ScCu4In [F-43m] by r²SCAN → volume per atom 14 Å³ per atom
YCo3H2 [R-3m] by r²SCAN → volume per atom 11 Å³ per atom
Cs2NaInF6 [Fm-3m] by HSE → calculated min. direct gap 7.97 eV
Sr2ZnO2Cl2 [I4/mmm] by an optimally tuned hybrid (PBE-based) → tuned short-range Fock exchange fraction α 24.5 %, Wannier spread Ω of the orbital used for tuning 1.28 Å²
NaFe4Sb12 [Im-3] by GGA-PBE → maximum local magnetic moment 0.83 μ_B, μ0M 0.09 T, abs(P(EF)) 99 %, energy of the lowest non-ferromagnetic order relative to the ferromagnetic state 18 meV per magnetic atom; vs measured: ordered moment = 0.25 μB (for Fe)
Na4CoS4 [P-42_1c] by r²SCAN → magnetic moment 0.0 μ_B/atom
PdCrCl6 [P2/c] by r2SCAN+U → volume per atom 24 Å³ per atom
LiGaSnF6 [Cm] by r²SCAN → E_form -2.8 eV atom⁻¹
CaCN2 [Cmc21] by r²SCAN → volume per atom 12 Å³ per atom; vs measured: CaCN2 (R-3m): volume = 14.54 Å³/atom (diffraction)
ordered Cs0.5Rb0.5At [I4_1/amd] by HSE → calculated band gap 4.0 eV
BaMg2CdIn [I4mm] by r²SCAN → volumetric mass density 4.62 g/cc, cohesive energy (E_coh) 2.11 eV atom⁻¹, DOS at the Fermi level 0.62 per eV per atom
PbFeO2F [P4mm] by GGA-PBE → volume per atom 15 Å³ per atom